DFT results

| compound | symmetry | case | theory | remark | result | expt. |
|---|---|---|---|---|---|---|
| As$_2$CCa$_3$Ti | P$\bar{6}$m2, hexagonal | at 4 GPa | DFT (PBEsol) | not the ground state | magnetic moment 0.16 Bohr magnetons per atom | - |
| CrN | P63/mmc | - | AM05 | - | density of states within about 0.2 eV of the Fermi energy 0.705 states/eV per atom; Fermi velocity averaged over the Fermi surface 3.687 10⁵ m/s | - |
| BNi$_2$ | I4/mcm, tetragonal | - | PET-OMat-S (machine-learned potential) | - | average volume per atom 8.7 Å³ per atom | volume = 8.82 Å³/atom (diffraction) |
| Mg2AgCd | Fm-3m | at 8 GPa | r2SCAN meta-GGA | without LO-TO splitting | highest phonon wavenumber at q = 0 (without LO–TO splitting) 268 cm-1 | - |
| Sr3Ca3Au2ZnHg | Amm2 | +1.2% biaxial strain in the (001) plane | DFT (PBEsol) | doubtful | density of states within about 0.2 eV of the Fermi energy 0.593 states/eV per atom | - |
| AgF$_6$K$_2$W | Fm$\bar{3}$m, cubic | - | CHGNet 0.3.0 (machine-learned potential) | - | average volume per atom 19.0 Å³ per atom | - |
| Ge3Si3N8 | Imm2 | - | HSE06@PBE | - | calculated lowest direct band-gap energy E$_{dir}$ 3.519 eV | - |
| GeO$_6$SnZn$_2$ | R3, rhombohedral | at 12 GPa | DFT (PBE) | - | average volume per atom 10.3 Å³ per atom | - |
| AlGaO$_3$ | R3c, rhombohedral | +1% uniaxial strain along [0001] | HSE06@PBE | - | calculated energy gap 5.63 eV | AlGaO3 (alloy, R-3c): band gap = 6.45 eV (film, XPS energy-loss onset) |
| collapsed tetragonal As$_2$CaFe$_2$ | - | - | WC | - | density of states within about 0.2 eV of the Fermi energy 0.520 states/eV per atom | - |
| cubic BaCl2 | Fm-3m | +1.5% uniaxial strain along [001] | DFT (PBE) | - | average volume per atom 33.6 Å³ per atom | unstrained BaCl2 (Fm-3m): volume = 32.95 Å³/atom (diffraction) |
| Mn$_3$NPt | R$\bar{3}$m, rhombohedral | at 16 GPa | DFT (PBEsol) | - | (V − V$_0$)/V$_0$ -8.389 % | - |